Compound, Space group, experiment, Method, Result
V4Mn2Al3C3, C2/c, -, r2SCAN meta-GGA, volume per atom 11.7 Å3/atom
Mo₄Rh₂Ir₃, C2/m, -, r2SCAN meta-GGA, N(EF) with SOC 0.74 per eV per atom
CaRh₂GaSn, P4/nmm, -, r2SCAN meta-GGA, real relative permittivity (n² − k²) at 633 nm -3.2; ε″(633 nm) 16
Cd2P3Cl, C2/c, -, r2SCAN meta-GGA, mean atoms-in-molecules (AIM) basin volume for Cd 20.3 Å3; mean atoms-in-molecules (AIM) basin volume for P 21.7 Å3; mean atoms-in-molecules (AIM) basin volume for Cl 30.2 Å3
Tb5Tl3, I4/mcm, Tb5Tl3 (P63/mcm): volume 28.78 Å³/atom (diffraction), r2SCAN meta-GGA, volume per atom 28.5 Å3/atom
Ba₂CuZn₆Ga, R-3m, -, r2SCAN meta-GGA, 4s-projected electron count per Ga site in the occupied bands 1.6; DOS-weighted average of E − EF over occupied Ga 4s states -6.22 eV; 4p-projected electron count per Ga site in the occupied bands 3.6; DOS-weighted average of E − EF over occupied Ga 4p states -2.37 eV
Fe₄Rh₄Ir₅, I4/m, -, r2SCAN meta-GGA, N(EF) with SOC 0.85 per eV per atom; cohesive energy Ec including the spin-orbit interaction 5.59 eV atom⁻¹
Mo₂NiPt, Pmmn, -, r2SCAN meta-GGA, elastic shear modulus 106 GPa; Young's modulus 282 GPa; Poisson coefficient 0.33; mass density 13.2 g/cm³; modulus of hydrostatic compression 277 GPa; universal anisotropic index 0.62
CuAu₅Zn₈, I-4, -, r2SCAN meta-GGA, volume per atom 15.9 Å3/atom
MgGeP, P-3m1, -, r2SCAN meta-GGA, imaginary part of the interband dielectric function at 0.5 eV 3.3; imaginary part of the interband dielectric function at 0.75 eV 3.9; imaginary part of the interband dielectric function at 1 eV 6.5; imaginary part of the interband dielectric function at 1.25 eV 7.1; imaginary part of the interband dielectric function at 1.5 eV 5.8; imaginary part of the interband dielectric function at 2 eV 2.1
Ba₆As₂PN, P2₁/c, -, r²SCAN+rVV10, bulk elastic modulus 35 GPa
In2Nb3Cl9, C2/m, -, r2SCAN meta-GGA, distance between the nearest niobium and chlorine atoms 2.46 Å; distance between the nearest indium and chlorine atoms 2.87 Å